DFT results

We ran DFT (r2SCAN) on a (001)-oriented surface of ZnVO3 (space group Pnma) (7.5 Å slab) and found that its surface formation energy is 1.12 J m-2.

When MgZn3Se3Te (space group P3m1) is calculated with PET-OMAD-S (machine-learned potential), the formation energy from the elements is -0.72 eV/atom.

When a (0001)-oriented surface of Hf6In2N (space group P-3m1) (15.3 Å slab) is calculated with hybrid DFT (HSE06), the calculated bandgap energy is 0.00 eV.

We ran BEEF-vdW on a mercury dopant on a zinc site (Hg_{Zn}) in Cu6Zn (space group R-3) (sublattice concentration 1/4) (remark: doubtful: it includes the strain energy of another functional's geometry) and found that its substitution energy E_sub is 1.20 eV.

We ran DFT (r2SCAN) on a ruthenium dopant on a tantalum site (Ru_{Ta}) in Ta4CuTe4Se4 (space group I-4m2) (sublattice concentration 1/8) and found that its electronic density of states near the Fermi level (within about 0.4 eV) is 0.493 states/eV per atom.

We ran DFT (r2SCAN) on a sodium dopant on a barium site (Na_{Ba}) in Ba2CaS3 (space group P-3m1) (sublattice concentration 1/8) and found that its substitution energy E_sub is 3.99 eV.

We ran DD-PBE0+SOC on a neutral tellurium vacancy (V_{Te}) (site 3 of 3) in Zn6S2SeTe3 (space group Cm) (36-atom host supercell) and found that its calculated largest gap near E_F is 1.756 eV and its calculated energy separation between the highest filled and lowest empty states is 1.756 eV.

When Pt4Ag2SeS5 (space group Cm) is calculated with PET-OMat-S+D3(BJ) (machine-learned potential), the formation energy from the elements is -0.37 eV/atom.

We ran DFT (LDA) on a neutral lead antisite on the selenium site (Pb_{Se}) (site 1 of 2) in Pb5Se3Te2 (space group Immm) (30-atom supercell, elemental reference states) and found that its defect formation energy is 2.27 eV.

When MnPt5Ni6 (space group Cmmm) is calculated with GAM, the electronic density of states near the Fermi level (within about 0.4 eV) is 1.233 states/eV per atom, the spin polarization near the Fermi level is -51.40 % and the maximum spin magnetic moment on a single atom is 3.709 μ_B.

We ran DFT-PBEsol on a (100)-oriented surface of TaWO4 (space group Pmn2_1) (4.1 Å slab) and found that its electronic density of states near the Fermi level (within about 0.2 eV) is 0.278 states/eV per atom.

We ran DFT-PBEsol on Sr4FePtO8 (space group Cmmm) and found that its magnetic moment per atom is 0.28 μB per atom.

When a neutral tin vacancy (V_{Sn}) (10-fold site) in Ni2Sn3 (space group P6_3/mmc) (30-atom supercell, Sn-rich conditions) is calculated with hybrid DFT (HSE06) (remark: doubtful: it includes the strain energy of another functional's geometry), the defect formation energy is 1.63 eV.

We ran r2SCAN+rVV10 on a sulfur dopant on a nitrogen site (S_{N}) (next to 2 Hf and 4 Y) in Y4HfN5 (space group I4/m) (sublattice concentration 1/15) and found that its electronic density of states near the Fermi level (within about 0.4 eV) is 0.163 states/eV per atom.

We ran r2SCAN+SOC on the (100) surface of NbMoN (space group P4/nmm) (12.3 Å film) (remark: doubtful: it includes the strain energy of another functional's geometry) and found that its surface formation energy is 3.23 J m-2.

When a carbon dopant on a boron site (C_{B}) in Sc3TlB (space group R-3m) (sublattice concentration 1/7) is calculated with PET-OMat-S (machine-learned potential), the substitution energy E_sub is -1.43 eV.

We ran hybrid DFT (HSE06) on a phosphorus dopant on a selenium site (P_{Se}) in Y4CSeS2 (space group P2/m) (doped with 16.7% phosphorus) and found that its electronic density of states near the Fermi level (within about 0.4 eV) is 0.235 states/eV per atom.

When Ag3Sn (space group Imm2) is calculated with DFT (r2SCAN), the formation energy from the elements is 0.06 eV/atom. Experiment gives Ag3Sn (Pmmn) a formation enthalpy of -16.8 kJ/mol (298 K).

When V5S4 (space group I4/m) is calculated with SG4, the electronic density of states near the Fermi level (within about 0.4 eV) is 0.649 states/eV per atom.

We ran MACE-MPA-0 (machine-learned potential) on RbCaBrI2 (space group P21/m) and found that its mean atomic volume is 44.1 Å^3/atom.

We ran hybrid DFT (HSE06) on KTaN2 (space group I-42d) and found that its calculated largest gap near E_F is 3.684 eV and its calculated energy separation between the highest filled and lowest empty states is 3.684 eV. In experiments on KTaN2 (Pbca), the band gap is 2.5 eV (powder, diffuse reflectance).

When the (100) surface of SrNiAgGe (space group P4/nmm) (4.0 Å film) is calculated with DFT (LDA), the electronic density of states near the Fermi level (within about 0.2 eV) is 0.858 states/eV per atom.

We ran hybrid DFT (HSE06) on a (111)-oriented surface of VCr (space group Fd-3m) (10.0 Å slab) (remark: doubtful: it includes the strain energy of another functional's geometry) and found that its surface formation energy is 3.45 J m-2.

We ran DFT-PBEsol on a germanium dopant on an aluminum site (Ge_{Al}) in BaSr2AlO4F (space group I4/mcm) (sublattice concentration 1/4) and found that its cell spin magnetic moment is 0.999 μ_B and its maximum spin magnetic moment on a single atom is 0.145 μ_B.